| Compound | Space group | System | Theory | Remark | Result | experiment |
|---|---|---|---|---|---|---|
| monoclinic Al₂ScB₅N₈ | Cm, #8 | - | PET-OMat-S (machine-learned potential) | - | shear modulus (Hill average) 114.8 GPa; Young's modulus (Hill average) 297.8 GPa; highest zone-centre vibration of the computed cell 973.7 cm⁻¹; Poisson's ratio (Hill average) 0.297; longitudinal speed of sound in a polycrystal 10.78 km/s; transverse speed of sound in a polycrystal 5.786 km/s | - |
| trigonal MoWS₂Se₂ | P3m1, #156 | P(Se) (site 1 of 4), substituted fraction x = 1/12 | PBE+D3(BJ) | - | substitution energy 1.19 eV | - |
| Sb4Te3Se3 | Cm | (010) surface, 6.2 Å film | DFT (PBE) | doubtful: it includes the strain energy of another functional's geometry | surface energy 0.28 J/m2 | - |
| rhombohedral Bi2Se3 | R-3m | - | hybrid DFT (HSE06) | - | calculated band gap 0.58 eV | band gap 0.3 eV (rhombohedral, single crystal) |
| orthorhombic Li-Au-Cu compound LiAuCu | Imma, #74 | - | DFT (PBE) | - | density of states within about 0.4 eV of the Fermi level 0.302 states/eV per atom | - |
| trigonal In₆P₃AsSb₂ | P3m1, #156 | - | DFT (PBE) | - | lattice constant a 4.396 Å; lattice constant c 21.64 Å | - |
| tetragonal TaMoN (tantalum molybdenum nitride) | P4/nmm, #129 | - | DFT (PBE) | - | lattice constant a 3.094 Å; lattice constant c 7.842 Å | a = 3.081, c = 7.8 Å (Z phase, filled θ-CuTi type) |
| hexagonal Ti-Ag compound Ti₃Ag | P6₃/mmc, #194 | neutral Nᵢ, 24 atoms/cell | DFT (PBEsol) | - | density of states within about 0.4 eV of the Fermi level 1.428 states/eV per atom | - |
| tetragonal Sr₂MoRuO₆ (strontium molybdenum ruthenium oxide) | I4/m, #87 | - | DFT (PBE) | - | lattice constant a 5.597 Å; lattice constant c 7.980 Å; density 6.221 g/cm³; mean distance to the nearest neighbour 2.093 Å; shortest distance between two atoms 1.947 Å | - |
| In2AlAs3 | P3m1 | - | r2SCAN+rVV10 | - | calculated widest gap near the Fermi level 0.563 eV; calculated gap between filled and empty levels 0.563 eV | - |
| tetragonal Au-Cu-Bi compound AuCuBi(100) | P4/nmm, #129 | t_film = 10.5 Å | DFT (PBEsol) | - | mean distance to the nearest neighbour 2.690 Å; distance between the film's outermost nuclei 8.406 Å; shortest distance between two atoms 2.631 Å | - |
| orthorhombic ZrCoH₃ (zirconium cobalt hydride) | Cmcm, #63 | - | DFT (PBE) | - | lattice constant a 3.538 Å; lattice constant b 10.37 Å; lattice constant c 4.312 Å; density 6.431 g/cm³; mean distance to the nearest neighbour 1.750 Å; shortest distance between two atoms 1.616 Å | a = 3.527, b = 10.463, c = 4.343 Å (powder, 298 K, diffraction, on the paper's own axes), density 6.5 g/cm³ |
| orthorhombic HfMoSi (hafnium molybdenum silicide) | Pnma, #62 | (001)-oriented surface, t_film = 16.4 Å | DFT (PBE) | - | density of states within about 0.2 eV of the Fermi level 0.535 states/eV per atom | - |
| β-Ge3N4 | P63/m | neutral Ge vacancy, 28-atom cell | vdW-DF-cx | - | net spin moment of the cell 4 μB; largest spin moment on one atom 0.722 μB | - |
| trigonal Zr₂S₃Te | P3m1, #156 | neutral Vac(Zr) (3-fold site), 24 atoms/cell | DFT (LDA) | doubtful | density of states within about 0.4 eV of the Fermi level 0.453 states/eV per atom | - |
| ZrN | P63/mmc | (10-10) surface, 8.2 Å film | DFT (r2SCAN) | - | density of states within about 0.2 eV of the Fermi level 0.354 states/eV per atom | - |
| monoclinic AuBiTe₄ (gold bismuth telluride) | P2/m, #10 | - | PET-MAD-S 1.6 (machine-learned potential) | - | shear modulus (Hill average) 13.91 GPa; Young's modulus (Hill average) 35.59 GPa | - |
| o-HfO₂(100) | Pca2₁, #29 | t_film = 10.4 Å | AM05 | doubtful: it includes the strain energy of another functional's geometry | surface energy 1.51 J/m2 | - |
| rhombohedral Pt-Cu compound PtCu₄(10-11) | R-3m, #166 | t_film = 4.5 Å | DFT (PBEsol) | - | work function 4.82 eV | - |
| tetragonal Ni-Zn-Al compound Ni₃Zn₂Al | P4/mmm, #123 | neutral Vac(Ni) (14-fold site), 24 atoms/cell | DFT (PBE) | - | density of states within about 0.4 eV of the Fermi level 0.464 states/eV per atom | - |
| monoclinic ZrHfS₂Se₂ | P2/m, #10 | - | GLLB-SC | - | calculated smallest direct gap 1.294 eV | - |
| hexagonal Pt-Au compound PtAu | P-6m2, #187 | Cu(Au), substituted fraction x = 1/18 | DFT (PBEsol) | - | density of states within about 0.4 eV of the Fermi level 0.582 states/eV per atom | - |
| rhombohedral Mg₂SSe(11-20) | R3m, #160 | t_film = 10.3 Å | hybrid DFT (HSE06) | - | ionization energy 6.80 eV | - |
| hexagonal WVS₄ (tungsten vanadium sulfide) | P-6m2, #187 | Br(S) (next to 3 V), x_Br = 25% | vdW-DF-C09 | - | net spin moment of the cell 0.000 μB; largest spin moment on one atom 0.000 μB | - |
| tetragonal HfSiTe | P4/nmm, #129 | Br(Te), substituted fraction x = 1/8 | PBE+D3(BJ) | - | substitution energy -0.45 eV | - |
| SnSSe | P3m1 | Bi substituting for Se (site 1 of 2), 1 in 8 | PBE+D3(BJ) | doubtful | substitution energy 1.20 eV | - |
| hexagonal Os | P6₃/mmc, #194 | Ag(Os), +1.5% equibiaxial strain parallel to (0001), Ag doping level 4.17% | DFT (PBE) | - | density of states within about 0.4 eV of the Fermi level 0.659 states/eV per atom | - |
| IrO₂ (iridium oxide) | - | (100)-oriented film, around 9 angstroms thick, outermost oxygen swapped out for sulfur | r2SCAN+SOC | - | density of states within about 0.2 eV of the Fermi level 0.549 states/eV per atom | - |
| rock-salt BaSe | Fm-3m | - | DFT (r2SCAN) | - | volume 36.7 Å³/atom | volume 35.94 Å³/atom (diffraction) |
| orthorhombic SiGeO₄ | C222₁, #20 | - | DFT (PBE) | doubtful: it includes the strain energy of another functional's geometry | energy of mixing from SiO2 and GeO2 in the P41212 structure 14.31 meV/atom | - |
| HfTiSi2 | Pmn21 | - | DFT (PBEsol) | - | volume 15.6 Å³/atom | - |
| orthorhombic Fe-Co compound Fe₂Co(010) | Fmmm, #69 | t_film = 7.9 Å | DFT (PBEsol) | - | surface energy 2.75 J/m2 | - |